First-principles data

NbS₄ (No. 12) / DD-r2SCANH with spin-orbit coupling / theoretical energy gap 2.07 eV
scheelite-type lithium gadolinium fluoride / r²SCAN / theoretical energy gap 6.58 eV
GeMg₄Ni₂O₈ (No. 139) / r2SCAN+U / theoretical energy gap 3.77 eV
KLuO₂ (No. 194) / HSE / theoretical energy gap 5.42 eV
Al₂ClFO₂ (No. 11) / r²SCAN / theoretical energy gap 6.69 eV
OsW₃ (No. 223) / r²SCAN / theoretical energy gap 0.00 eV; vs measured: band gap = 0 eV (A15, a metal, no gap)
Fe₂S₆Sn₃ (No. 157) / HSE / theoretical energy gap 1.57 eV
Br₆Cs₂CuFe (No. 139) / r2SCAN+rVV10 / theoretical energy gap 0.49 eV
O₆Os₂Zn (No. 136) / r²SCAN / theoretical energy gap 0.23 eV
Tl2Ca(CO3)2 (P-6m2) / HSE / theoretical energy gap 3.45 eV
CrOBr (Pmmn) / HSE / theoretical energy gap 2.78 eV
CaTi2O5 (C2/m) / r²SCAN / theoretical energy gap 2.95 eV
SrMgZn (Pnma) / GGA-PBE / theoretical energy gap 0.00 eV
MnN₂Na₂ (No. 82) / HSE / theoretical energy gap 0.18 eV
Cs3Bi2Cl9 (R-3m) / HSE / theoretical energy gap 3.86 eV; vs measured: Cs3Bi2Cl9 (Pnma): optical gap = 3.28 eV (spectroscopic ellipsometry)
Cs₄EuSi₂Te₆ (No. 162) / GGA-PBE / theoretical energy gap 0.18 eV
AuHfIn (No. 216) / HSE / theoretical energy gap 0.59 eV
Cu₂Li₆O₈Zn₃ (No. 25) / r²SCAN / theoretical energy gap 1.09 eV
AlO₆ScY₂ (No. 14) / GGA-PBE / theoretical energy gap 4.52 eV
Ba₃Cl₃P (No. 221) / r2SCAN+rVV10 / theoretical energy gap 1.16 eV
CoLi₂O₆Te (No. 1) / r2SCAN+U / theoretical energy gap 1.74 eV
Cd₂Cl₅Tl (No. 164) / HSEsol / theoretical energy gap 4.32 eV
Cu₂S₄TlV (No. 82) / HSE / theoretical energy gap 1.93 eV
Be₂H₆Mg (No. 22) / HSE / theoretical energy gap 6.13 eV